Simulation summary

Mg3Ta2TiOs6 (Cmmm)
functional: r²SCAN+SOC
mean atomic volume: 15.3 Å³ per atom

HfTiW₂O₈ (Cm, no. 8)
functional: PET-OMAD-S+D3(BJ) (machine-learned potential)
mean atomic volume: 12.6 Å³ per atom

ScIn₃Ti₂Zn₂N₂ (Fmmm, no. 69)
functional: DFT (r2SCAN)
mean atomic volume: 17.0 Å³ per atom

TiVWFe₅Co₄ (P1, no. 1)
functional: DFT (PBEsol)
mean atomic volume: 11.0 Å³ per atom

AgSnSiSe4 (C2)
functional: MACE-MPA-0 (machine-learned potential)
mean atomic volume: 29.9 Å³ per atom

VNi₃ (P6₃/mmc, no. 194)
functional: hybrid DFT (HSE06)
mean atomic volume: 10.8 Å³ per atom
expt.: VNi3 (I4/mmm): volume = 11.31 Å³/atom (diffraction)

TaIrZn₂ (I4̄m2, no. 119)
functional: r²SCAN+D3(BJ)+SOC
mean atomic volume: 14.5 Å³ per atom

Nb2MoGe2 (P4/mbm)
functional: DFT (r2SCAN)
mean atomic volume: 16.2 Å³ per atom

AgBiSb2Te4 (I4/mmm)
functional: DFT (r2SCAN)
mean atomic volume: 30.5 Å³ per atom

Re2VSe5Te (Cm)
functional: rev-vdW-DF2
mean atomic volume: 21.1 Å³ per atom

Mn₂FeCo (I4/mmm, no. 139)
functional: MEAM (force field)
mean atomic volume: 11.7 Å³ per atom

Y4Bi3PS4 (I-42m)
functional: SG4
mean atomic volume: 23.0 Å³ per atom

Cu₄Cd₂Ge₂SeSTe₆ (Cm, no. 8)
functional: MACE-MPA-0 (machine-learned potential)
mean atomic volume: 27.8 Å³ per atom

A15 Cr3Rh (Pm-3n)
functional: SevenNet-l3i5 (machine-learned potential)
mean atomic volume: 12.5 Å³ per atom

IrFe₈ (I4/mmm, no. 139)
functional: PET-OMat-S (machine-learned potential)
mean atomic volume: 11.2 Å³ per atom

MgCdZnTe₃ (Imm2, no. 44)
functional: PET-OMAD-S+D3(BJ) (machine-learned potential)
mean atomic volume: 30.6 Å³ per atom